At the PET-OMat-S (machine-learned potential) level, K3Sb in P63/mmc shows a mean atomic volume of 44.2 Å³/atom. As measured, it has a volume of 42.02 Å³/atom (diffraction).
At the SCAN+rVV10 level, CoSc2 in I4/mcm shows a mean atomic volume of 18.2 Å³/atom. In the lab, CoSc2 (I4/mcm) shows a volume of 19.04 Å³/atom (diffraction).
According to DFT-PBEsol, VZn3 in Fm-3m has a mean atomic volume of 13.7 Å³/atom. As measured, VZn3 (Pm-3m) has a volume of 14.24 Å³/atom (diffraction).
According to PET-OMAD-S+D3(BJ) (machine-learned potential), NaSrN in I4mm has a mean atomic volume of 16.1 Å³/atom.
According to r²SCANh, Pb2Sn2Se2STe in Pmmm has a mean atomic volume of 28.9 Å³/atom.
At the GFN1-xTB (tight binding) level, Pb5SnTe6 in P-31m shows a mean atomic volume of 29.3 Å³/atom.
According to PET-OMAD-S+D3(BJ) (machine-learned potential), KBeSb in P63/mmc has a mean atomic volume of 25.3 Å³/atom.
According to DFT (LDA), AgYBaS3 in Cmcm has a mean atomic volume of 22.7 Å³/atom.
At the DFT-r2SCAN level, GaAlIn2Se4 in P1 ((001) in-plane biaxial strain of -1.6%) shows a mean atomic volume of 27.4 Å³/atom.
According to DFT-r2SCAN, CsVS2 in C2/c (remark: doubtful) has a mean atomic volume of 30.4 Å³/atom.
At the SOGGA level, Ta3ZrGe2 in Fmm2 shows a mean atomic volume of 17.0 Å³/atom.
At the PET-MAD-S 1.6 (machine-learned potential) level, NbTaSiGe in Pmm2 shows a mean atomic volume of 16.3 Å³/atom.